Crystal & Space group & System & Theory & Remark & Largest spin moment on one atom [μB] & experimental value \\
\hline
AgTl2CrCl6 & C2/m & - & HLE17 & - & 3.224 & - \\
H2KNiO5P & Pmn21, no. 31 & (100) facet, 11.0 Å film & LDA & - & 1.579 & - \\
FePd2Zn & - & (110) film, about 8 Å thick, with In for the outermost Zn & TM & - & 3.130 & - \\
Ag6As4NO15Sc2 & Cm, no. 8 & - & r²SCAN+rVV10 & - & 0.638 & - \\
AsCoO6Sr & P312, no. 149 & (11-20) facet, 4.9 Å film & HSE06 & - & 1.225 & - \\
AlMnSi & I4mm, no. 107 & (110) facet, 10.6 Å film & r2SCAN & doubtful & 2.533 & - \\
F6LiRbRu & P312, no. 149 & (11-20) facet, 10.6 Å film & PBEsol & - & 2.200 & - \\
F4NiSr & Cmc21, no. 36 & (010) facet, 14.3 Å film & r²SCAN+rVV10 & not the ground state & 1.760 & - \\
BaO6RhSb & P312, no. 149 & - & SOGGA & - & 1.021 & - \\
FeSO4 & Pmn21 & (100) surface, 11.9 Å film & HSE06 & not the ground state; doubtful: the result may have an error that comes from the set-up or the analysis & 3.587 & - \\
BaNiP2V & I-4m2, no. 119 & (100) facet, 3.9 Å film & PBEsol & - & 0.977 & - \\
ferric fluoride & I41/amd, no. 141 & - & mBEEF & - & 4.264 & FeF3 (pyrochlore, Fd-3m): ordered moment = 3.32 μB (for Fe, neutron diffraction) \\
Ca2Mn2O2SSe & P1, no. 1 & - & r2SCAN & - & 3.953 & - \\
Ba2LaRuO6 & P-1 & Lu substituting for Ba, 1 in 6 & r²SCAN+rVV10 & not the ground state; doubtful: differences from other cells or methods may come from unequal k-meshes, smearings or other settings & 1.653 & - \\
CdCsGdSe3 & Cmcm, no. 63 & neutral vacancy on the cadmium sublattice, 36-atom cell & r2SCAN & - & 7.013 & - \\
Cu3Nb2O8 & P-1, no. 2 & - & HSE06 & not the ground state & 0.759 & ordered moment = 0.89 μB (triclinic, polar helicoidal magnetic phase, powder, for Cu, 1.6 K) \\
AgF8GaNi2 & Cmmm, no. 65 & (010) facet, 10.1 Å film & WC & - & 1.685 & - \\
AgCuF3 & Pnma, no. 62 & (100) facet, 11.1 Å film & PBEsol & - & 0.551 & - \\
GdTlSe2 & R-3m & - & HSEsol & - & 6.880 & - \\
vanadium(III) oxyfluoride & Pnma, no. 62 & (001) facet, 10.3 Å film & PBEsol & - & 1.634 & - \\
Ca5Ir3O8S4 & Amm2, no. 38 & - & vdW-DF-cx & doubtful & 0.181 & - \\
CoO6ReSr2 & P21/c, no. 14 & - & r²SCAN+rVV10 & not the ground state & 2.570 & - \\
CNiO5 & P1, no. 1 & - & DD-r²SCANH & - & 1.677 & - \\
Cs2ErF6Na & I4/mmm, no. 139 & - & r²SCAN-L & not the ground state & 2.837 & - \\